As2 Cu1 La1 (space group P4/nmm) / PBEsol / volume per atom 20.1 Å3/atom
Li1 Rh3 Y2 (space group R-3m) / r2SCAN / volume per atom 17.3 Å3/atom
NaYIn2Br6 (space group P21/c) / PBE / volume per atom 34.5 Å3/atom
Cl6 Na3 Y1 (space group R-3) / r2SCAN+rVV10 / volume per atom 26.4 Å3/atom [experiment: Cl6 Na3 Y1 (P21/c): volume = 25.23 Å³/atom (293 K, diffraction)]
Cu1 I1 Sb1 (space group R-3m) / HSE06+D3 / volume per atom 27.7 Å3/atom
La7Te8 (space group Fm-3m) / r2SCAN+rVV10 / volume per atom 35.6 Å3/atom
olivine-type Mg<sub>2</sub>SnSe<sub>4</sub> / r2SCAN+rVV10 / volume per atom 25.0 Å3/atom
Pb1 Ru2 Th2 (space group P4/mbm) / r2SCAN / volume per atom 22.8 Å3/atom
I1 Nd4 O4 P1 (space group Cmcm) / r2SCAN / volume per atom 21.7 Å3/atom
Ba2ThP2 (space group P-3m1) / r2SCAN+rVV10 / volume per atom 36.2 Å3/atom
Au3 N1 Th1 (space group P4/nmm) / r2SCAN / volume per atom 19.6 Å3/atom
H5 La1 Sr1 (space group C2/m) / r2SCAN / volume per atom 13.3 Å3/atom
La1 Pt1 Si1 (space group I4<sub>1</sub>md) / r2SCAN / volume per atom 22.2 Å3/atom
Ac1 O4 Rb1 Ti1 (space group P4/nmm) / r2SCAN / volume per atom 15.4 Å3/atom
BaBr2·H2O (space group P21/m) / r2SCAN / volume per atom 21.3 Å3/atom
defect chalcopyrite CdGa2Se4 (space group I-4) / optB86b-vdW / volume per atom 25.8 Å3/atom [experiment: volume = 25.28 Å³/atom (diffraction)]
Ge6 Ru7 Sc4 (space group Im-3m) / r2SCAN / volume per atom 15.7 Å3/atom
ordered Cs<sub>0.5</sub>Rb<sub>1.5</sub>ZnO<sub>2</sub> (space group Cm) / r2SCAN / volume per atom 19.7 Å3/atom
Pb1 Te3 Th1 (space group Pnma) / r2SCAN+rVV10 / volume per atom 33.6 Å3/atom
monoclinic Pb<sub>3</sub>(PO<sub>4</sub>)<sub>2</sub> (space group C2/c) / r2SCAN / volume per atom 14.3 Å3/atom [experiment: volume = 13.90 Å³/atom (298 K, diffraction)]
Be1 Po1 Te1 Zn1 (space group Pmc2<sub>1</sub>) / r2SCAN+rVV10 / volume per atom 26.5 Å3/atom
Cu3 S6 Zn4 (space group P3m1) / r2SCAN / volume per atom 18.1 Å3/atom
CuCr2O7 (space group C2/c) / r2SCAN+U / volume per atom 15.6 Å3/atom
C1 Lu3 Sb1 (space group Pm-3m) / r2SCAN / volume per atom 21.0 Å3/atom
Ir2 W1 (space group C2/m) / r2SCAN / volume per atom 14.6 Å3/atom
Cu2 Li1 P1 (space group P-3m1) / r2SCAN / volume per atom 12.9 Å3/atom
Al8 Ba3 Mg1 (space group P4/mmm) / r2SCAN / volume per atom 26.5 Å3/atom
Se4 Si1 Sr2 (space group Pnma) / r2SCAN+rVV10 / volume per atom 31.3 Å3/atom
Co1 La1 Ni3 Zn1 (space group P-6m2) / r2SCAN / volume per atom 14.8 Å3/atom
La2BiO2 (space group I4/mmm) / r2SCAN / volume per atom 23.7 Å3/atom
Hf2 W6 Y1 (space group P-3m1) / PBE / volume per atom 19.0 Å3/atom
Cl6 Li2 Pd1 (space group C2/m) / vdW-DF-cx / volume per atom 21.3 Å3/atom